First-principles data

Calculations on Nb2Ti6Si7Ge (Pmmm, orthorhombic) (2 GPa) with optB88-vdW yield a theoretical bandgap of 0.0 eV.
Calculations on NaMnAsO4 (Pnma) with GGA-PBE (remark: not the ground state) yield a theoretical bandgap of 0.7 eV.
Calculations on WMoSe4 (P-6m2) (+1.5% biaxial strain in the (0001) plane) with DFT-LDA yield a theoretical bandgap of 0.7 eV. In the lab, Mo0.5W0.5Se2 (monolayer, P63/mmc) shows an optical gap of 1.57 eV (monolayer, 300 K, photoluminescence).
Calculations on NaIF2 (R-3m, rhombohedral) with MS2 yield a theoretical bandgap of 3.0 eV.
With GGA-PBE, we obtain for AuCu3O2 (R-3m, rhombohedral) (remark: doubtful: the gap is so narrow that the bands may be crossed or inverted) a theoretical bandgap of 0.1 eV.
Calculations on LaYF6 (P2/m) with PBE0 yield a theoretical bandgap of 10.0 eV.
With revPBE, we obtain for a two-dimensional (2D) nanosheet of Mo3WS8 a theoretical bandgap of 1.7 eV.
Calculations on ScGaSi2O7 (C2) with DFT-LDA yield a theoretical bandgap of 4.1 eV.